DFT results

1. cubic antiperovskite Ca3GeO: MACE-MPA-0 (machine-learned potential) average volume per atom 21.9 Å³/atom; vs experiment: volume = 21.14 Å³/atom (diffraction)